DFT-r2SCAN gives Zn5CdBe2S4Te4 (Cm) a mean atomic volume of 23 Å³/atom.
As measured, KPrS2 (R-3m) has a volume of 27.77 Å³/atom (302 K, diffraction). MS0 predicts that KPrS2 (R-3m) has a mean atomic volume of 28 Å³/atom.